We ran PBEsol on tetragonal Cd3MgTe4 (P-4m2, #115) and found that its bulk modulus is 40 GPa. We ran rVV10 on triclinic C22H18O2 (P-1, #2) (external pressure of 1 GPa) (remark: without LO-TO splitting) and found that its highest zone-center phonon is 3165 cm-1. When triclinic C6H10Cl4N4Sn (P-1, #2) (external pressure of 2 GPa) is calculated with DD-r2SCANH, the theoretical band gap is 3.46 eV. We ran PBEsol on rhombohedral Cu6Ta7 (R-3m, #166) ((0001) plane strained biaxially by +1%) and found that its density of states within about 0.4 eV of the Fermi level is 0.776 states/eV per atom, its energy relative to the unstrained cell is 3.113 meV/atom and its mean in-plane stress, positive in tension is 3.594 GPa. We ran PBEsol on cubic In2Ge2O7 (Fd-3m, #227) and found that its volume is 10.6 Å³/atom. As measured, In2Ge2O7 (C2/m) has a volume of 12.73 Å³/atom (300 K, diffraction). We ran PBEsol on monoclinic Zn2CaCs2S4 (C2/m, #12) (-1% [010] uniaxial strain) (remark: doubtful) and found that its hole mass (harmonic mean over directions) is 0.747 m_e. We ran MS2 on MgZrIrCo (P-43m) and found that its magnetic moment is 0.18 μB/atom. When α-quartz GeO2 (P3_121, #152) (-1% [0001] uniaxial strain) is calculated with MGGAC, the theoretical smallest direct gap is 4.846 eV. Experimentally, unstrained GeO2 (hexagonal, quartz type, P3121) has a band gap of 6.6 eV. We ran rMS-RPBEl on rhombohedral In4GaAsP4 (R3m, #160) and found that its theoretical smallest direct gap is 0.692 eV. When Cr2ZnC (R-3m) is calculated with SevenNet-0 (machine-learned potential), the shear modulus (Hill average) is 50.72 GPa, the Young's modulus (Hill average) is 137.1 GPa, the elastic constant C11 is 227.7 GPa, the elastic constant C12 is 117.2 GPa, the elastic constant C13 is 114.8 GPa and the elastic constant C33 is 232.9 GPa. When orthorhombic Ga3Al2As5 (Imm2, #44) is calculated with evGW0@r2SCAN (remark: doubtful: differences from other cells or methods may come from unequal k-meshes, smearings or other settings), the theoretical smallest direct gap is 1.921 eV. Experiment gives Al0.40Ga0.60As (alloy, F-43m) a band gap of 1.92 eV (film, 296 K, band-edge photoluminescence peak energy, composition by AES). When tetragonal BiYbO4 (I4_1/amd, #141) (cell parameters taken from YbVO4) is calculated with mBJ (remark: 4f levels left out), the hole mass (harmonic mean over directions) is 0.597 m_e. We ran r2SCAN on Mn4NiGa5 (P4/mmm) and found that its magnetic moment is 1.14 μB/atom. We ran BEEF-vdW on cubic Hg4P6N12O (I-43m, #217) and found that its hole mass (harmonic mean over directions) is 2.765 m_e. We ran HSE06 on orthorhombic ZrUCsTe5 (Pmma, #51) (shear strain of +0.75% between the [001] and [010] directions) and found that its density of states within about 0.4 eV of the Fermi level is 0.234 states/eV per atom, its spin polarisation near the Fermi level is 9.56 % and its largest spin moment on one atom is 1.996 μB. When GaNbO4 (P1) (P1 order with 65% unlike pairs) is calculated with r2SCAN (remark: doubtful), the electron effective mass is 3.14 m_e.